Simulation summary

According to r2SCAN meta-GGA, SrAg5Bi3 [P1] has a volume per atom of 26.1 Å³/atom. According to r2SCAN+rVV10, ScAl4Bi4 [P21/c] has a volume per atom of 25.6 Å³/atom. At the r2SCAN meta-GGA level, Mo2Fe3Si [P4332] shows a volume per atom of 12.8 Å³/atom. At the r2SCAN meta-GGA level, Cd4BeO5 [P2_1/c] shows a volume per atom of 11.9 Å³/atom. At the r2SCAN meta-GGA level, Er2Fe6Co6P7 [P-6] shows a volume per atom of 11.9 Å³/atom. At the r2SCAN meta-GGA level, Sc3ZrN [P4/nmm] shows a volume per atom of 18.9 Å³/atom. At the r2SCAN+U level, Cu2BeO4 [Fd-3m] shows a volume per atom of 8.7 Å³/atom. According to r2SCAN meta-GGA, Si3B22C4 [P1] has a volume per atom of 8.2 Å³/atom. At the r2SCAN+U level, MnIr2O5 [Pmn2_1] shows a volume per atom of 10.7 Å³/atom. According to r2SCAN+rVV10, Nb2VSe9 [P2_1/m] has a volume per atom of 21.4 Å³/atom. According to r2SCAN meta-GGA, Li3Ni2N2 [Pmm2] has a volume per atom of 12.1 Å³/atom. At the r2SCAN+rVV10 level, TaFeAs2 [Pnma] shows a volume per atom of 15.6 Å³/atom. According to r2SCAN+rVV10, AlCrO4F [R3m] has a volume per atom of 14.1 Å³/atom. According to r2SCAN+U, IrV2O5 [C2/c] has a volume per atom of 10.2 Å³/atom. At the r2SCAN+rVV10 level, SnSi2S6 [Ibam] (no spin) shows a volume per atom of 26.1 Å³/atom. Experimentally, AuSb2 (Fm-3m) has a volume of 24.57 Å³/atom (diffraction). At the r2SCAN+rVV10 level, gold diantimonide [Pnnm] (non-spin-polarized) shows a volume per atom of 26.1 Å³/atom.